Computed values

DFT (PBEsol) run on L11 NiCu [R-3m] finished: Fermi velocity averaged over the Fermi surface = 3.478 10⁵ m/s
optB88-vdW run on HfFe2SrO6 [R3], (0001) biaxial strain, ε = +3% finished: harmonic mean of the directional hole effective masses = 3.285 m₀, largest local magnetic moment (spin contribution) = 3.763 μB
DFT (PBE) run on KSbSe2 [P2/c], -3% biaxial strain in the (100) plane finished: V/N = 33.3 Å³/atom [measured: unstrained KSbSe2 (P-1): volume 30.48 Å³/atom (diffraction)]
SevenNet-0 (machine-learned potential) run on 2H-carborundum, 15 GPa finished: V/N = 9.9 Å³/atom [measured: SiC (P63mc) at ambient pressure: volume 10.34 Å³/atom (diffraction)]
DFT (r2SCAN) run on Nb2TaSrO6 [Amm2], (100) biaxial strain, ε = -3% finished: D(E) averaged from about 0.2 eV below to about 0.2 eV above E_F = 0.406 states/eV per atom, E_strain = 33.41 meV atom⁻¹, mean in-plane stress σ_∥ (positive = tensile) = -12.86 GPa
DFT (r2SCAN) run on TlAu7O4 [C2/m] finished: average electron effective mass = 0.40 m₀
PET-OMat-S (machine-learned potential) run on NiCoFe [P3m1] finished: V/N = 11.1 Å³/atom
MACE-MPA-0 (machine-learned potential) run on MoCrN2 [P-3m1], (11-20) biaxial strain, ε = -2.25% finished: V/N = 9.1 Å³/atom